crystal & space group & case & theory & remark & result & observed \\
\hline
chalcopyrite CuInS2 & - & - & r2SCAN+D3 & without LO-TO splitting & highest optical phonon frequency at Γ 328 cm⁻¹ & highest zone-centre phonon = 328 cm⁻¹ (infrared spectroscopy) \\
orthorhombic Sb2Se3 & - & - & PET-OMat, harmonic, on a structure that the potential relaxed and DFT didn't & without LO-TO splitting & highest optical phonon frequency at Γ 222 cm⁻¹ & highest zone-centre phonon = 213.3 cm⁻¹ (orthorhombic Pbnm, single crystal, Raman spectroscopy) \\
PbFeO(BO3) & Pnma & - & PBE & in its own antiferromagnetic order & net magnetic moment μ 0.00 μ_B/atom & - \\
RbTbSe2 (rubidium terbium selenide) & R-3m & on the r2SCAN+rVV10 structure & DD-r2SCANH & 4f levels left out & calculated energy band gap 3.33 eV & - \\